Simulation summary

## (001)-oriented Al2Cu surface (#10), 13.1 Å film
DFT-PBEsol results
density of states within about 0.2 eV of the Fermi level: 0.369 states/eV per atom

## (110)-oriented Fe2RhCo surface (#123), 8.2 Å film
PW91 results
density of states within about 0.2 eV of the Fermi level: 0.690 states/eV per atom
spin polarisation near the Fermi level: -55.56 %
largest spin moment on one atom: 3.078 μB

## CuSe, (110) film, about 8 Å thick
DFT-PBEsol results
work function: 5.59 eV

## CdSnSi2O7 (#5)
GW (G0W0 from PBE) results
calculated band gap: 4.62 eV

## SrMg2Bi2 (#164), Mg(Sr)^{0} center, 30-atom cell
DFT-r2SCAN results
mean outward shift of the defect site's first shell of neighbours: -0.132 Å
largest shift of a host atom: 0.133 Å

## ZrMoN2 (#187)
PET-MAD-S 1.6 (machine-learned potential) results
shear modulus (Hill average): 148.9 GPa
Young's modulus (Hill average): 363.7 GPa
elastic constant C11: 419.2 GPa
elastic constant C12: 146.9 GPa
elastic constant C13: 88.17 GPa
elastic constant C33: 472.6 GPa

## alpha-NaHg, Cd(Na) center (14-fold site), 6.25% Cd
DFT-PBE results
lattice constant a: 7.113 Å
lattice constant b: 11.02 Å
lattice constant c: 5.348 Å
mean distance from the doped site to its 14 nearest neighbours: 3.448 Å
change in volume per atom: -1.339 %

## ordered PtGe0.5Si0.5 (#11)
r2SCAN+rVV10 results
density of states within about 0.2 eV of the Fermi level: 0.228 states/eV per atom

## Bi2Te3 (#166), sheet, 2 layers
DFT (LDA) results
calculated band gap: 0.48 eV
lab value: Bi2Te3 (rhombohedral tetradymite, R-3m): band gap = 0.14 eV (film, 10 layers, 300 K, ARPES)

## (101)-oriented Ni2TlSe2 surface (#139), 7.3 Å film
DFT-PBEsol results
mean distance to the nearest neighbour: 2.358 Å
distance between the film's outermost nuclei: 6.388 Å
shortest distance between two atoms: 2.213 Å

## Hf2GeSi3N8 (Pm)
DFT-PBEsol results
density: 5.900 g/cm³
mean distance to the nearest neighbour: 1.796 Å
lattice constant a: 7.925 Å
lattice constant b: 3.081 Å
lattice constant c: 7.992 Å
β of the conventional cell: 115.5 °

## TaSnTe4 (P2/m), sheet, 2 layers
PBE+D3(BJ) results
remark: doubtful: the k-mesh, or the interpolation on it, may be too coarse
density of states within about 0.2 eV of the Fermi level: 0.308 states/eV per atom